Calculated properties

VW3CN3 (Pmm2) | DFT-HSE06 | average volume per atom 9.7 Å3/atom
Al3AsSb2 (P3m1), P = 1 GPa | DFT-r2SCAN | average volume per atom 26.8 Å3/atom
Rb2LiIrF6 (Fm-3m) | DFT-r2SCAN | average volume per atom 14.0 Å3/atom
YIn2GaN4 (Pm) | DFT-PBEsol | average volume per atom 14.9 Å3/atom
BaCu2S2 (P-3m1) | PET-OMAD-S (machine-learned potential) | average volume per atom 19.3 Å3/atom [measured: BaCu2S2 (Pnma): volume = 19.51 Å³/atom (diffraction)]
CdHgS2 (I-42d), ε_biax = +0.5% in the (100) plane | DFT-PBEsol | average volume per atom 25.1 Å3/atom
ScZr2AgCu2Al3 (Amm2) | AM05 | average volume per atom 17.0 Å3/atom
Ru2RhPt (P2/m) | r2SCAN+rVV10 | average volume per atom 13.8 Å3/atom
Mg3Si2 (P4/mbm) | DFT-HSE06 | average volume per atom 19.1 Å3/atom
La6SbAs3Se2 (C2) | DFT-PBEsol | average volume per atom 28.9 Å3/atom
Tl2ZrCl4IBr (Cm) | vdW-DF3-opt1 | average volume per atom 29.7 Å3/atom
AlGaTe2 (Cm) | rVV10 | average volume per atom 31.7 Å3/atom
zinc-blende CdTe (F-43m) | DFT-r2SCAN | average volume per atom 35.3 Å3/atom [measured: volume = 34.01 Å³/atom (diffraction)]
AgHg2InSeS3 (Cm) | DFT-r2SCAN | average volume per atom 26.2 Å3/atom
W4TaN5 (P-6m2) | DFT-HSE06 | average volume per atom 10.2 Å3/atom
CsNaMg2Sb2 (P-3m1) | DFT-PBEsol | average volume per atom 31.6 Å3/atom
MgAu2Sn (Fm-3m) | DFT-PBEsol | average volume per atom 19.0 Å3/atom
TaNbV2Al2 (Imm2) | DFT-HSE06 | average volume per atom 15.4 Å3/atom
NbMo3 (P4/mmm) | DFT-r2SCAN | average volume per atom 16.2 Å3/atom
Pd5AgSi (P4/mmm) | optB88-vdW | average volume per atom 15.8 Å3/atom
SnTe (Pnma), at 4 GPa | DFT (LDA) | average volume per atom 27.6 Å3/atom [measured: SnTe (Fm-3m) at ambient pressure: volume = 31.45 Å³/atom (diffraction)]
MgAg2SnSe3Te (Cm) | DFT-HSE06 | average volume per atom 29.1 Å3/atom
HfRuRhGa (F-43m) | N12 | average volume per atom 14.9 Å3/atom
Ta10CoIr (C2/m) | DFT-HSE06 | average volume per atom 17.1 Å3/atom